DFT results

zincblende BeO; PBEsol; calculated lowest direct band-gap energy E_dir 7.417 eV; vs experiment: BeO (wurtzite, P63mc): band gap 10.6 eV
α-Ga2O3, -0.75% strain applied along the [1-100] axis; PBEsol+D3; calculated lowest direct band-gap energy E_dir 2.933 eV; vs experiment: unstrained Ga2O3 (α (corundum), R-3c): smallest direct gap 5.3 eV
Sn3MgO4, free-standing 2D crystal; PBEsol; calculated lowest direct band-gap energy E_dir 2.725 eV
CdF2 (#136); PBEsol; calculated lowest direct band-gap energy E_dir 2.744 eV; vs experiment: CdF2 (Fm-3m): smallest direct gap 8.7 eV
SnSiO4 (Pmma), at 1.5 GPa; HSE06@PBE; calculated lowest direct band-gap energy E_dir 4.335 eV
AlLiCl4 (#115); PBE+D3(BJ); calculated lowest direct band-gap energy E_dir 1.830 eV
Janus SnSSe; HSE06; calculated lowest direct band-gap energy E_dir 2.076 eV
MoWSe2Te2 (#187), +1.5% strain applied along the [1-100] axis; HSE06@PBE; calculated lowest direct band-gap energy E_dir 1.094 eV
InCuF4 (#12); PBE0 (remark: doubtful: the step to a band edge, which was taken from another method's bands, may not hold here); calculated lowest direct band-gap energy E_dir 1.765 eV
ZrHfO4 (#7), (010) in-plane biaxial strain of +1.5%; HSE06@PBE; calculated lowest direct band-gap energy E_dir 6.048 eV
AlGa5N6 (#8); AM05; calculated lowest direct band-gap energy E_dir 2.221 eV
SnGeSSe (#26), (001) in-plane biaxial strain of -1%; optB88-vdW; calculated lowest direct band-gap energy E_dir 1.043 eV
ScInGaN3 (Imm2), +2.4% biaxial strain in the (001) plane, other dimensions held; SCAN; calculated lowest direct band-gap energy E_dir 1.567 eV
ZnCdS2 (#156); PBE0; calculated lowest direct band-gap energy E_dir 3.006 eV
HgPbSe2 (#156); GW (G0W0 from PBE); calculated lowest direct band-gap energy E_dir 0.947 eV
Pb2ZrTiO6 (P4mm), -4.5% biaxial strain in the (001) plane, other dimensions held; LDA; calculated lowest direct band-gap energy E_dir 2.493 eV
InBGaAl2P5 (#160); r2SCAN; calculated lowest direct band-gap energy E_dir 0.421 eV
ZrSrN2 (#166), (0001) in-plane biaxial strain of -2.4%; SCAN; calculated lowest direct band-gap energy E_dir 0.862 eV
AsSbS3, free-standing 2D crystal; SCAN; calculated lowest direct band-gap energy E_dir 1.284 eV
Zn8S5Se3 (P3m1), -1% biaxial strain in the (0001) plane; r2SCAN; calculated lowest direct band-gap energy E_dir 2.023 eV
SnC7 (#215), in the GeC7 lattice; HSE06@PBE; calculated lowest direct band-gap energy E_dir 2.310 eV
Mo4S6SeTe (#6), +2.25% [010]/[001] shear strain; HSE06@PBE; calculated lowest direct band-gap energy E_dir 1.648 eV
In2AlGaAs4 (P3m1), at 6 GPa; HSE06; calculated lowest direct band-gap energy E_dir 1.227 eV
SiO2 (Fd-3m); HSE06@PBE; calculated lowest direct band-gap energy E_dir 7.181 eV; vs experiment: SiO2 (P42/mnm): optical gap 8.75 eV (single crystal, 290 K, optical absorption threshold)